Compound & Symmetry & Theory & Result & expt. \\
\hline
W2V & Fmmm, No. 69 & LDA+SOC & DOS within ~0.2 eV of EF 0.522 states/eV per atom; mean Fermi speed 6.380 10⁵ m/s & - \\
B1 AlN & - & WC & V/N 8.4 Å3/atom & AlN (P63mc): volume 10.43 Å³/atom (diffraction) \\